{"compound": "double perovskite Ba2ScTaO6", "space_group": "Fm-3m", "method": "OFR2", "atomic volume [Å³/atom]": 14}
{"compound": "Cs2AcLaS4", "space_group": "P2/m", "method": "r²SCAN", "atomic volume [Å³/atom]": 34}
{"compound": "CaAg5", "space_group": "F-43m", "method": "vdW-DF", "atomic volume [Å³/atom]": 22}
{"compound": "YScN2", "space_group": "C2/m", "method": "r²SCAN", "atomic volume [Å³/atom]": 13}
{"compound": "MgV2S6", "space_group": "C2/m", "method": "PET-OMAD-S (machine-learned potential)", "atomic volume [Å³/atom]": 22}
{"compound": "YHfGe", "space_group": "P4/nmm", "method": "GGA-PBEsol", "atomic volume [Å³/atom]": 22}
{"compound": "TiMoAuAl", "space_group": "Pmmm", "method": "r²SCAN", "atomic volume [Å³/atom]": 16}
{"compound": "RbSbTe2", "space_group": "R3m", "method": "GGA-PBEsol", "atomic volume [Å³/atom]": 36}
{"compound": "KBrCl2", "space_group": "R-3m", "method": "vdW-DF2", "atomic volume [Å³/atom]": 30}
{"compound": "K2NaLiZn2Se4", "space_group": "C222", "method": "r²SCAN", "atomic volume [Å³/atom]": 25}
{"compound": "ordered SiSe1.75S0.25", "space_group": "P3m1", "method": "r2SCAN+D3(BJ)", "atomic volume [Å³/atom]": 21}
{"compound": "LaRuAs2", "space_group": "R-3m", "method": "PET-MAD-S 1.6 (machine-learned potential)", "atomic volume [Å³/atom]": 20}
{"compound": "KZn2AlS4", "space_group": "I-42m", "method": "r²SCAN", "atomic volume [Å³/atom]": 22}
{"compound": "WVGe", "space_group": "P4/nmm", "method": "r²SCAN", "atomic volume [Å³/atom]": 14}
{"compound": "marcasite-type iron diselenide", "method": "PET-OMAD-S (machine-learned potential)", "atomic volume [Å³/atom]": 16, "experiment": "volume 16.48 Å³/atom (50 K, diffraction)"}
{"compound": "Sr2MnO3", "space_group": "Immm", "system": "under uniaxial strain of -1% in the [010] direction", "method": "SevenNet-0 (machine-learned potential)", "atomic volume [Å³/atom]": 16}